DFT-PBE predicts that ordered Si$_{0.5}$Ge$_{0.5}$ (P3m1) (pressure: 1 GPa) has a calculated E$_{g}$ of 0.37 eV. Experimentally, Si0.5Ge0.5 (alloy, amorphous) has an optical gap of 1.45 eV (film, hydrogenated a-Si,Ge:H, about 50 at.% Ge, glow discharge, Tauc plot).
DFT-PBE predicts that the hafnium niobium nitride Hf$_{7}$NbN$_{8}$ (C2/m) has a calculated E$_{g}$ of 0.00 eV.
HSE03 gives the potassium scandium titanium oxide KScTi$_{2}$O$_{6}$ (I$\bar{4}$2m) (pressure: 12 GPa) a calculated E$_{g}$ of 3.44 eV.
DFT-r2SCAN gives ordered InTe$_{0.5}$Se$_{0.25}$S$_{0.25}$ (P3m1) a calculated E$_{g}$ of 0.41 eV.
DFT-PBEsol gives Zn$_{3}$CSe (Pmmm) a calculated E$_{g}$ of 0.00 eV.
DFT (LDA) predicts that ordered Na$_{0.5}$Li$_{0.5}$S (P6$_{3}$/mmc) has a calculated E$_{g}$ of 1.08 eV.
DFT-PBE predicts that KBaSnBiO$_{6}$ (F$\bar{4}$3m) (pressure: 12 GPa) has a calculated E$_{g}$ of 0.00 eV.
DFT-PBEsol gives the lutetium tantalum oxide LuTaO$_{4}$ (P$\bar{4}$m2) a calculated E$_{g}$ of 2.15 eV.
B3LYP predicts that K$_{2}$SiBrI$_{5}$ (I4mm) has a calculated E$_{g}$ of 1.23 eV.
PBE0@PBE predicts that ordered MoSSe$_{0.5}$Te$_{0.5}$ (P3m1) (uniaxial strain ∥ [0001]: +2%, transverse dimensions constant) has a calculated E$_{g}$ of 1.63 eV.
HSE06+D3(BJ)-ATM predicts that TiSiO$_{4}$ (C2) (biaxially strained by +2% in the (001) plane, cell otherwise fixed) has a calculated E$_{g}$ of 5.40 eV.
DFT-r2SCAN gives the scandium aluminum nitride Sc$_{4}$Al$_{3}$N$_{7}$ (R$\bar{3}$m) (biaxially strained by -4.5% in the (0001) plane, cell otherwise fixed) a calculated E$_{g}$ of 0.72 eV.
B3LYP gives Li$_{2}$SbBiO$_{6}$ (R3) a calculated E$_{g}$ of 3.53 eV.
GW (G0W0@PBE) gives 2H delafossite CuInO$_{2}$ a calculated E$_{g}$ of 1.53 eV.
HSE06@PBE gives the gallium aluminum oxide GaAlO$_{3}$ (Pmn2$_{1}$) (+0.5% (001) biaxial strain) a calculated E$_{g}$ of 4.32 eV. Measurements on GaAlO3 (alloy, R-3c) find a band gap of 6.45 eV (film, XPS energy-loss onset).
HSE06@PBE predicts that Li$_{4}$PbSe$_{2}$I$_{2}$ (P4/mmm) (uniaxial strain ∥ [100]: +3.6%, transverse dimensions constant) has a calculated E$_{g}$ of 1.31 eV.
HSE06@PBE predicts that orthorhombic GeS (Pnma) (+2.4% biaxial strain in the (100) plane) has a calculated E$_{g}$ of 1.94 eV. When unstrained GeS (Pnma) is measured, the band gap is 1.8 eV (300 K).
GW (G0W0@PBE) gives the chromium silicide CrSi$_{2}$ (P6$_{4}$22) (biaxially strained by -2.25% in the (0001) plane, cell otherwise fixed) a calculated E$_{g}$ of 0.52 eV. As measured, unstrained CrSi2 (P6222) has a band gap of 0.35 eV.
HSE06@PBE predicts that ordered Sn$_{0.5}$Ge$_{0.5}$S$_{0.25}$Se$_{0.5}$Te$_{0.25}$ (Pm) (pressure: 4.5 GPa) (remark: doubtful: the step to a band edge, which was taken from another method's bands, may not hold here) has a calculated E$_{g}$ of 0.37 eV.
DFT-PBEsol predicts that the magnesium cadmium zinc telluride Mg$_{3}$CdZn$_{2}$Te$_{6}$ (Pm) has a calculated E$_{g}$ of 1.19 eV.
RPBE gives In2PAs (R3m) a calculated E$_{g}$ of 0.00 eV.
HSE06@PBE gives CaZrO$_{2}$I$_{2}$ (P4mm) (pressure: 2 GPa) a calculated E$_{g}$ of 2.15 eV.
GW (G0W0@PBE) gives ordered AlSe$_{0.75}$S$_{0.25}$ (P3m1) a calculated E$_{g}$ of 2.03 eV.
r2SCAN+D3(BJ) gives the bismuth sulfide BiS$_{2}$ (P$\bar{3}$m1) a calculated E$_{g}$ of 0.00 eV. As measured, BiS2 (C2/m) has an optical gap of 1.1 eV (at an unstated temperature, by UV-Vis-NIR spectroscopy).